HSE06 predicts that monoclinic Sc11GaAl12N24 (space group Pm, #6) has a volume per atom of 12.0 Å³/atom.
r²SCAN+U gives a neutral O vacancy in CaFe2Si4O12 (space group C2) (O-rich) an E_form of 4.15 eV.
r²SCAN+rVV10 gives tetragonal HfSiSe (space group P4/nmm, #129) a bulk modulus B0 of 110 GPa.
r2SCAN predicts that a (10-12) slab of Mn5Si3-type Ti5Si3 has a workfunction of 4.08 eV. As measured, Ti5Si3 (P63/mcm) has a work function of 3.71 eV.
r2SCAN predicts that triclinic Sr3Ga2O6 (space group P1, #1) has a theoretical density of 4.64 g/cc, an energy relative to the most stable decomposition products of 32 meV per atom and an E_coh of 5.19 eV/atom.
BEEF-vdW, on RPBE's structures gives the (001) surface of Hf3FeSi3 (space group C2/m) (slab: large) a CO adsorption energy (BEEF-vdW) of -1.48 eV.
r2SCAN predicts that a (100) slab of monoclinic Ti5O2 (space group C2/c, #15) has a workfunction of 3.15 eV.
r2SCAN gives tetragonal HfPd12Pb3 (space group P4/mmm, #123) an E_f of -0.47 eV/atom.
the study of a defect (r²SCAN, against HSE06's band edges) gives the Si_S defect in rhombohedral ordered Cd0.8Zn0.2S (space group R3m, #160) a defect formation energy at mid-gap under the most favorable growth conditions of 2.36 eV.
G0W0 with spin-orbit coupling predicts that Y2O2Se (space group P-3m1) has a calculated VBM–CBM gap of 3.80 eV.
HSE06 predicts that trigonal CaAg2Se2 (space group P-3m1, #164) has a calculated VBM–CBM gap of 1.49 eV.
HSE06 gives monoclinic Mg2GaSbN4 (space group Pc, #7) a calculated minimum direct energy gap of 2.92 eV.
band alignment (HSE06, as a correction to r²SCAN+rVV10) predicts that a (110) slab of tetragonal GaAlTeO6 (space group P4_2nm, #102) (against: GaAs) has a HSE06 conduction band offset relative to GaAs of -1.67 eV, a hole barrier height Φh from GaAs (HSE06) of 4.02 eV and a HSE06 min(CBO, VBO) vs. GaAs of -1.67 eV.
r2SCAN predicts that cubic EuCd (space group Pm-3m, #221) has a theoretical density of 7.36 g/cc, an energy relative to the most stable decomposition products of -58 meV per atom, an E_coh of 2.02 eV/atom and a density of states at the Fermi energy of 0.72 per eV per atom.
r2SCAN gives tetragonal MgTiN2 (space group I4_1/amd, #141) a bulk modulus B0 of 231 GPa.
r2SCAN gives cubic NbCo4Ga3 (space group Im-3m, #229) a volume per atom of 12.6 Å³/atom.
r2SCAN gives a (20-21) slab of trigonal ordered Ge0.75Si0.25O2 (space group P3_221, #154) a γ_surf of 1.26 J/m2.
r2SCAN gives a (110) slab of monoclinic HfWO4 (space group P2/c, #13) a γ_surf of 0.54 J/m2.
r2SCAN gives tetragonal AgMn31N32 (space group I4/mmm, #139) a net magnetic moment μ of 0.08 μB/atom.
HSE06 predicts that LiGeTaO5 (space group P21/c) has a calculated minimum direct energy gap of 5.56 eV.
G₀W₀@r²SCAN, before the exciton gives Ga2MoO6 (space group P42/mnm) a calculated QP gap Eg (G₀W₀, no e–h interaction) of 2.04 eV.
r²SCANh predicts that cubic Zr3Al2N (space group P4_132, #213) has a calculated VBM–CBM gap of 0.00 eV.
r2SCAN gives Gd6WO12 (space group R-3) a volume per atom of 14.1 Å³/atom.
r2SCAN gives tetragonal CeCoSb2 (space group P4/nmm, #129) a shear modulus of elasticity of 44 GPa and a Young's modulus of 102 GPa.
r²SCAN+rVV10 gives Nb3SeS3 (space group P21/m) a calculated VBM–CBM gap of 0.00 eV.
r2SCAN predicts that orthorhombic CaCu2In (space group Pmma, #51) has a net magnetic moment μ of 0.00 μB/atom.
r2SCAN gives a (103) slab of tetragonal SrZn3Ga (space group I-4m2, #119) a γ_surf of 0.88 J/m2.
r²SCAN+rVV10 predicts that 4H-GaSe has a volume per atom of 24.6 Å³/atom. In the lab, it shows a volume of 24.41 Å³/atom (diffraction).
r²SCAN+rVV10 gives orthorhombic Ba2SiO4 a shear modulus of elasticity of 42 GPa and a Young's modulus of 108 GPa.
r2SCAN predicts that a (001) slab of orthorhombic RbPt5Ge2 (space group Immm, #71) has a workfunction of 2.92 eV.
r2SCAN predicts that rhombohedral YRh4Ga3 (space group R-3m, #166) has a net magnetic moment μ of 0.00 μB/atom.
r2SCAN gives tetragonal YBi2O4Cl (space group P4/mmm, #123) a volume per atom of 16.7 Å³/atom. Experimentally, it has a volume of 16.46 Å³/atom (diffraction).